{"formula": "ZrSnTaSe4Te2", "sg": "Cm", "xc": "HISS", "atomic volume [A^3/atom]": 29.4}
{"formula": "Ga3Al2N3As2", "sg": "R3m", "xc": "r2SCAN+rVV10+SOC", "atomic volume [A^3/atom]": 15.0}
{"formula": "Pd", "sg": "Fm-3m", "xc": "PBEsol", "atomic volume [A^3/atom]": 14.5, "measured": "volume 14.75 Å³/atom (diffraction)"}
{"formula": "In2Al3As5", "sg": "Imm2", "xc": "r2SCAN", "atomic volume [A^3/atom]": 24.9}
{"formula": "Zr2SSeTe2", "sg": "Pm", "xc": "HSE06+D3(BJ)", "atomic volume [A^3/atom]": 25.4}
{"formula": "VTiCN", "sg": "R3m", "xc": "SevenNet-0 (machine-learned potential)", "atomic volume [A^3/atom]": 9.4}
{"formula": "intermetallic TiNb2Ru5Al2", "sg": "P4/mmm", "xc": "r2SCAN", "atomic volume [A^3/atom]": 14.6}
{"formula": "tin zinc selenide (SnZnSe2)", "sg": "R3m", "case": "at 4 GPa", "xc": "r2SCAN+D3(BJ)", "atomic volume [A^3/atom]": 24.4}
{"formula": "silver boride (Ag2B)", "sg": "P-3m1", "xc": "r2SCAN+SOC", "atomic volume [A^3/atom]": 14.1}
{"formula": "magnesium telluride (MgTe)", "sg": "Cmc21", "xc": "HSE06", "atomic volume [A^3/atom]": 33.8, "measured": "MgTe (P63mc): volume 33.00 Å³/atom (diffraction)"}
{"formula": "InGaSSe2", "sg": "Cc", "xc": "LDA", "atomic volume [A^3/atom]": 28.9}
{"formula": "ordered Sn0.25Ge0.75", "sg": "P-4m2", "case": "+0.5% biaxial strain in the (001) plane", "xc": "GFN1-xTB (tight binding)", "atomic volume [A^3/atom]": 26.2}
{"formula": "CdZn3S2Se2", "sg": "Amm2", "xc": "PET-OMat-S (machine-learned potential)", "atomic volume [A^3/atom]": 23.3}
{"formula": "Ba2V2Se2OF2", "sg": "I4/mmm", "case": "+1.5% uniaxial strain along [100]", "xc": "r2SCAN", "remark": "not the ground state", "atomic volume [A^3/atom]": 19.5}
{"formula": "Ba2Cu3", "sg": "R-3m", "xc": "r2SCAN", "atomic volume [A^3/atom]": 28.7}
{"formula": "lead tetrachloride (PbCl4)", "sg": "C2/c", "case": "at 3 GPa", "xc": "rVV10", "atomic volume [A^3/atom]": 25.3}
{"formula": "strontium zinc palladium germanide (SrZnPdGe2)", "sg": "I-4m2", "xc": "r2SCAN+SOC", "atomic volume [A^3/atom]": 19.7}
{"formula": "zirconium molybdenum nitride (Zr5MoN6)", "sg": "P-3m1", "xc": "PET-OMAD-S (machine-learned potential)", "atomic volume [A^3/atom]": 11.4}
{"formula": "beta-MoGe2", "sg": "I4/mmm", "xc": "PBEsol", "atomic volume [A^3/atom]": 14.9, "measured": "MoGe2 (Pnma): volume 15.65 Å³/atom (diffraction)"}
{"formula": "Ca6Se3Te2S", "sg": "C2/m", "xc": "LDA", "atomic volume [A^3/atom]": 26.0}
{"formula": "zirconium nickel silicide (ZrNi2Si2)", "sg": "I4/mmm", "case": "+1.5% uniaxial strain along [001]", "xc": "PBEsol", "atomic volume [A^3/atom]": 13.5, "measured": "unstrained ZrNi2Si2 (I4/mmm): volume 13.61 Å³/atom (diffraction)"}
{"formula": "BeZn3Te4", "sg": "P-43m", "case": "-3% biaxial strain in the (001) plane", "xc": "TM", "atomic volume [A^3/atom]": 25.5}
{"formula": "BeTe", "sg": "F-43m", "xc": "r2SCAN", "atomic volume [A^3/atom]": 22.6}
{"formula": "Zn6Se5S", "sg": "P31m", "xc": "r2SCAN+D3(BJ)", "atomic volume [A^3/atom]": 21.8}
{"formula": "rhodium palladium silicide (Rh2PdSi2)", "sg": "P4/mbm", "xc": "HISS", "atomic volume [A^3/atom]": 13.1}
{"formula": "Zr3Ti6CN2", "sg": "C2/m", "case": "+1.6% biaxial strain in the (001) plane", "xc": "r2SCAN+SOC", "atomic volume [A^3/atom]": 15.7}
{"formula": "La2W4Pb3SiC2", "sg": "I4mm", "xc": "r2SCAN", "atomic volume [A^3/atom]": 19.7}
{"formula": "lead cadmium selenide (Pb3CdSe4)", "sg": "C2/m", "case": "-1.5% biaxial strain in the (010) plane", "xc": "SevenNet-0 (machine-learned potential)", "atomic volume [A^3/atom]": 28.0}
{"formula": "L12 TiIr3", "sg": "Pm-3m", "case": "at 20 GPa", "xc": "OFR2", "atomic volume [A^3/atom]": 13.4, "measured": "TiIr3 (Pm-3m) at ambient pressure: volume 14.36 Å³/atom (diffraction)"}
{"formula": "cubic antiperovskite Sr3SiO", "xc": "LDA", "atomic volume [A^3/atom]": 24.1, "measured": "Sr3SiO (Pnma): volume 25.54 Å³/atom (diffraction)"}
{"formula": "zincblende indium bismuthide", "xc": "LDA", "atomic volume [A^3/atom]": 36.4, "measured": "InBi (P4/nmm): volume 29.88 Å³/atom (diffraction)"}
{"formula": "intermetallic HfZrCr2Mo2", "sg": "Imm2", "xc": "PET-OMat-S (machine-learned potential)", "atomic volume [A^3/atom]": 16.6}